First-principles data

- Ti3Co2Au2 (space group I4/mmm), (001) surface: r2SCAN work function 4.68 eV
- Fe3As (space group P63/mmc, hexagonal): r2SCAN net magnetic moment 2.04 μB per atom
- Cu3Ir5Sc8Ba2 (space group I4/mmm, tetragonal): PBEsol shear modulus 26 GPa, Young's modulus 64 GPa
- B2 ZnPd (space group Pm-3m, cubic): r2SCAN volume 13.9 Å³ per atom [measured: ZnPd (P4/mmm): volume 14.06 Å³/atom (diffraction)]
- TiGe (space group Pnma, orthorhombic): r2SCAN volume 16.0 Å³ per atom
- CaSi4O9 (space group P21): r2SCAN formation energy -3.06 eV per atom
- CaTlCsSi4O10 (space group P-1, triclinic): PBEsol shear modulus 21 GPa, Young's modulus 55 GPa
- OsRu2Zr3B3 (space group Pmma, orthorhombic): r2SCAN volume 13.3 Å³ per atom
- MnTiN2 (space group P4/mmm): r2SCAN formation energy -1.28 eV per atom
- Zn7Fe24Ti(001) slab (space group Cm, monoclinic): r2SCAN surface energy 1.10 J/m²
- Mo6US8 (space group R-3, rhombohedral): r2SCAN (remark: the magnetic order is undecided) net magnetic moment 0.15 μB per atom
- V3Ni9Cu3Zn (space group P21/m): r2SCAN bulk modulus 212 GPa